First-principles data

| compound | space group | system | measured | functional | remark | result |
|---|---|---|---|---|---|---|
| BaMnSb2O8 | C2/m, #12 | - | - | DFT-r2SCAN | - | computed E_g 1.71 eV |
| Hg3Zn3Se4Te2 | P3m1, #156 | under biaxial strain of +1% in the (0001) plane | - | Stillinger-Weber (force field) | - | average volume per atom 27.3 Å^3/atom |
| CaLaCu2Pb2 | P-3m1, #164 | - | - | HISS | - | average volume per atom 24.9 Å^3/atom |
| Ca3V2O7 | I4/mmm, #139 | - | - | DFT-r2SCAN | - | average volume per atom 11.3 Å^3/atom |
| NiPd5Si3 | I-4m2, #119 | - | - | DFT-r2SCAN | - | average volume per atom 14.8 Å^3/atom |
| MoNi7 | Fm-3m | - | - | DFT-PBEsol | - | N(E) within ~0.2 eV of E_F 1.346 states/eV per atom; spin polarisation in the vicinity of the Fermi level -21.01 % |
| Ta6Te | C2/c | - | - | DFT-PBEsol | - | Debye characteristic temperature from elastic data 228.8 K |
| Ti5NbIr6 | Immm, #71 | fixed Ti5NbCo6 cell | - | DFT-r2SCAN | - | compression modulus 455 GPa |
| Co4PtPd3 | R3m, #160 | - | - | MACE-MPA-0 (machine-learned potential) | - | c44 65.07 GPa; Poisson's ratio ν_H in the Hill approximation 0.319; v_L (polycrystal) 5.020 km/s; polycrystalline transverse sound velocity 2.590 km/s; Debye characteristic temperature from elastic data 362.8 K |
| Mg2Pb2Zn3S7 | Cm, #8 | fixed Mg2Cd2Zn3S7 cell | - | DFT-r2SCAN | - | m_e* 0.99 m_e |
| 51R-SiC | - | - | volume = 10.34 Å³/atom (51-layer polytype, diffraction) | Tersoff (force field) | - | average volume per atom 10.1 Å^3/atom |
| CdP2 | Pna2_1, #33 | under 3 GPa pressure | - | DFT-r2SCAN | - | harmonic mean of the directional hole effective masses 0.545 m_e |
| stibnite Sb2S3 | Pnma | -1.5% uniaxial strain along [001] | unstrained Sb2S3 (Pnma): smallest direct gap = 1.72 eV (single crystal, optical absorption) | rev-vdW-DF2 | - | computed smallest valence-to-conduction band gap at the same k-point 1.159 eV |
| NiIrPt4Al8 | P2/m, #10 | - | - | DFT-PBEsol | - | Debye characteristic temperature from elastic data 380.1 K |
| Ti5Pt4Au | P4/mmm, #123 | - | - | DFT (LDA) | doubtful: it includes the strain energy of another functional's geometry | E_form -0.81 eV/atom |
| SnTe | P6_3/mmc, #194 | input structure: wurtzite (B4) | - | DFT (LDA) | - | optical transition energy (median) 1.497 eV |
| WNb2S6 | P-6m2, #187 | under 1.5 GPa pressure | - | rev-vdW-DF2 | - | N(E) within ~0.2 eV of E_F 0.574 states/eV per atom |
| Ca2CdPSb | Cmc2_1, #36 | -1% strain applied along the [100] axis | - | DFT-HSE06 | - | computed smallest valence-to-conduction band gap at the same k-point 1.367 eV |
| MnAu3Cd | P21/m | - | - | r2SCAN+rVV10 | - | N(E) within ~0.2 eV of E_F 0.326 states/eV per atom; spin polarisation in the vicinity of the Fermi level -16.50 %; largest single-site spin moment (m_max) 4.352 μ_B |
| Lu2ScNbO7 | Cmcm | - | - | DFT-r2SCAN | - | unit-cell edge length a 10.34 Å; b 7.200 Å; unit-cell parameter c 7.243 Å; D_calc 7.386 g/cm^3; mean distance to the closest neighbouring atom 2.064 Å |
| HfZrIr6B | F-43m, #216 | - | - | SevenNet-0 (machine-learned potential) | - | average volume per atom 14.9 Å^3/atom |
| ordered SnSe0.5Te0.5 | - | sheet | - | DFT-r2SCAN | - | E_vac − E_CBM 3.26 eV |
| TiAsO4F | C2/m | on the lattice of HfAsO4F | - | DFT-HSE06 | - | computed smallest valence-to-conduction band gap at the same k-point 4.565 eV |
| Cs2InH4F | P4/mmm, #123 | - | - | vdW-DF3-opt1 | doubtful: it includes the strain energy of another functional's geometry | E_form -0.69 eV/atom |